MgZnSeS (space group Pna21) | DFT (r2SCAN) | calculated VBM–CBM gap 3.06 eV
LaAgZn2 (space group R3m, rhombohedral) | HSE12s | calculated VBM–CBM gap 0.00 eV
AlGa3Se6 (space group P1, triclinic), on the lattice of AlGa3S6 | B3LYP | calculated VBM–CBM gap 2.37 eV
Ti2VMoC4 (space group R3m, rhombohedral) | r2SCAN+SOC | calculated VBM–CBM gap 0.00 eV
K3AlGa2Sb3H3 (space group Cm, monoclinic) | hybrid DFT (HSE06) | calculated VBM–CBM gap 1.93 eV
BiBr3 (bismuth bromide) (space group C2/m, monoclinic) | LDA (VWN) | calculated VBM–CBM gap 2.54 eV
Au2Br3Cl (space group Pm, monoclinic), at 4 GPa | HSE06+D3(BJ) (remark: doubtful: the run may have ended in a false, metastable or unconverged electronic or spin state) | calculated VBM–CBM gap 0.00 eV
Na2TeCl2Br4 (space group I4/m, tetragonal) | DFT (LDA) | calculated VBM–CBM gap 2.04 eV
Cr2Mn3Al (space group P4/mmm), at 5 GPa | WC | calculated VBM–CBM gap 0.00 eV
CsRbLiInH6 (space group P3m1, trigonal), +0.8% biaxial strain in the (0001) plane | WC | calculated VBM–CBM gap 1.43 eV
CsRbSe2 (space group Pmc21) | DD-RSH-CAM | calculated VBM–CBM gap 3.17 eV
rock-salt ZnO (space group Fm-3m) | r2SCAN50 | calculated VBM–CBM gap 6.65 eV; vs measured: ZnO (hexagonal, P63mc): band gap = 3.3 eV
CuAu-ordered copper indium sulfide, +1% biaxial strain in the (100) plane | hybrid DFT (HSE06) | calculated VBM–CBM gap 1.15 eV; vs measured: unstrained CuInS2 (chalcopyrite, I-42d): band gap = 1.53 eV (300 K)
MgAl2Se4 (space group P-42m, tetragonal) | DFT (LDA) | calculated VBM–CBM gap 2.06 eV
CaFeCoP2 (space group I-4m2) | rMS-RPBEl (remark: doubtful: it relaxed to a cell whose proportions differ from the given one's by over 8%) | calculated VBM–CBM gap 0.00 eV
A15 Nb3Ga (space group Pm-3n) | AM05 | calculated VBM–CBM gap 0.00 eV; vs measured: band gap = 0 eV (a metal, no gap)
GaAlN2 (space group R-3m), +3% shear strain between [0001] and [1-100] | DD-r2SCANH | calculated VBM–CBM gap 3.99 eV
VCoSi (space group F-43m, cubic), +1.6% biaxial strain in the (001) plane | DD-RSH-CAM | calculated VBM–CBM gap 1.20 eV
Li2GaRhO4 (space group P2/m, monoclinic), on the lattice of Li2InRhO4 | r2SCAN+D3(BJ)-ATM | calculated VBM–CBM gap 1.81 eV
ZrNbMoN3 (space group P6322) | HISS | calculated VBM–CBM gap 0.00 eV
Cu2InGaS4 (space group I-4, tetragonal), -1.5% uniaxial strain along [110] | DFT (r2SCAN) | calculated VBM–CBM gap 0.82 eV
BAlIn2N3P (space group Amm2, orthorhombic) | MGGAC | calculated VBM–CBM gap 0.78 eV
K2TeBr4 (space group I4/mmm, tetragonal), on the lattice of K2TeI4 | DFT (r2SCAN) | calculated VBM–CBM gap 2.12 eV
Ag2Al2Se3Te (space group C2, monoclinic), -1% biaxial strain in the (001) plane | MN15 | calculated VBM–CBM gap 3.52 eV